DFT results

At the DFT-PBEsol level, cubic ruthenium diselenide (under an applied pressure of 1.5 GPa) shows a ν (Hill average) of 0.243, a polycrystalline longitudinal elastic wave velocity v_l of 6.067 km s⁻¹, a transverse sound velocity v_t of the polycrystalline aggregate of 3.536 km s⁻¹ and a θ_D from elastic constants of 453.0 K. At the GFN1-xTB (tight binding) level, TiSi3C4 (space group P-4m2) (-2% equibiaxial strain in (001)) shows a hole effective mass (harmonic mean over directions) of 1.104 m_e, a total energy per atom referenced to zero strain of 8.789 meV atom⁻¹ and a mean in-plane stress (negative in compression) of -6.307 GPa. At the DFT (LDA) level, AlBN2 (space group P-4m2) shows an atomic volume of 7.8 Å^3/atom. According to DFT-PBEsol, AuCuAl (space group F-43m) has a DOS within ~0.2 eV of E_F of 0.362 states/eV per atom, a Fermi-surface average of v_F of 11.60 10⁵ m/s, a G_Hill of 2.75 GPa, a polycrystalline Young's modulus (Hill) of 8.19 GPa, a stiffness matrix element C11 of 131.2 GPa and a stiffness matrix element C12 of 116.5 GPa. According to DFT-PBEsol, SrAl4 (space group I4/mmm) has a calculated E_g of 0.00 eV. At the DFT-PBEsol level, B2AsSb (space group P-4m2) (+2.4% equibiaxial strain in (001)) shows a (001) out-of-plane strain of -1.394 %. According to DFT-r2SCAN, LaGa2 (space group P6/mmm) has an enthalpy of formation of -0.82 eV per atom. Measurements on it find a formation enthalpy of -207.6 kJ/mol, or -0.7172 eV/atom (298 K, direct synthesis calorimetry). At the DFT-PBEsol level, ZrS (zirconium monosulfide) (space group P4/nmm) shows an ab-plane ρ × λ of 6.536 10⁻¹⁶ Ω m² and a c-axis resistivity scaling figure of merit (ρ_0λ) of 20.30 10⁻¹⁶ Ω m². At the DFT (LDA) level, CdTe (cadmium(II) telluride) (space group P63/mmc) shows a DOS within ~0.2 eV of E_F of 0.225 states/eV per atom and a Fermi-surface average of v_F of 5.039 10⁵ m/s. At the DFT-PBE level, zinc-blende gallium monophosphide shows a CBM effective mass of 0.31 m_e. In the lab, GaP (F-43m) shows an electron mass of 0.34 m_e (300 K, optical). According to DFT-r2SCAN, LaCd2Ge2 (space group P-3m1) has a K_0 of 63 GPa. According to DFT-PBE, NaInSe2 (space group R-3m) (+3.6% biaxial strain in the (0001) plane) has a total energy per atom referenced to zero strain of 17.75 meV atom⁻¹ and a mean in-plane stress (negative in compression) of 2.937 GPa. According to GW (G0W0 from PBE), Al3P2Sb (space group I-4m2) (+1.6% equibiaxial strain in (001)) has a calculated E_g of 1.71 eV. According to DFT-PBE, C15 HfZn2 (space group Fd-3m) (+1.6% biaxial strain in the (001) plane, other dimensions held) has a DOS within ~0.2 eV of E_F of 1.132 states/eV per atom. According to DFT-PBEsol, rutile SnO2 (space group P42/mnm) (at 12 GPa) (remark: without LO-TO splitting) has a highest optical phonon frequency at Γ of 803 cm⁻¹. As measured, SnO2 (rutile, P42/mnm) at ambient pressure has a highest zone-centre phonon of 779.5 cm⁻¹ (powder, 80 K, Raman spectroscopy). At the PW91+SOC level, CuAu-ordered GaAlAs2 (space group P-4m2) (-3.6% uniaxial strain along [001]) shows a calculated E_g of 0.91 eV. According to optB88-vdW, β-cristobalite silicon(IV) oxide (space group I-42d) ((110)-plane biaxial strain: -4.5%, cell clamped out of plane) has a total energy per atom referenced to zero strain of 17.61 meV atom⁻¹ and a mean in-plane stress (negative in compression) of -4.653 GPa. According to PW91, Zr2AlN MAX phase (remark: doubtful: it includes the strain energy of another functional's geometry) has an enthalpy of formation of -1.14 eV per atom. According to PET-OMAD-S (machine-learned potential), BaPd (space group Cmcm) (remark: without LO-TO splitting) has a highest optical phonon frequency at Γ of 124 cm⁻¹. According to DFT-r2SCAN, TiHfCN (space group P3m1) has an enthalpy of formation of -1.29 eV per atom. At the DFT-PBEsol level, zinc-blende ZnO shows a crystal density of 5.705 g cm⁻³, a mean nearest-neighbour (NN) spacing of 1.974 Å, a unit cell dimension a of 4.559 Å and an avg. NN distance at the O site (4 neighbors) of 1.974 Å. In experiments on ZnO (F-43m), a = 4.47 Å (zinc-blende). In experiments on ZnO (zincite, P63mc), the density is 5.61 g/cm³. According to DFT-PBEsol, Ge2C (space group I41/amd) (remark: without LO-TO splitting) has a highest optical phonon frequency at Γ of 593 cm⁻¹. At the vdW-DF2 level, LaPd (space group Cmcm) shows a DOS within ~0.2 eV of E_F of 0.874 states/eV per atom and a Fermi-surface average of v_F of 4.540 10⁵ m/s. According to PET-OMAD-S (machine-learned potential), delafossite CuAlO2 (space group R-3m) has a mean κ_lat (T = 300 K) of 46.12 W/(m·K), a lattice thermal conductivity perpendicular to the c axis at 300 K of 42.43 W/(m·K), a c-axis κ_lat at 300 K of 53.52 W/(m·K) and a mean κ_lat of the monoisotopic crystal at T = 300 K of 46.68 W/(m·K). Experimentally, CuAlO2 (R-3m) has a thermal conductivity of 3.5 W/(m K) (delafossite, 298 K, bulk material) and a thermal conductivity of 3.5 W/(m K) (delafossite, 298 K).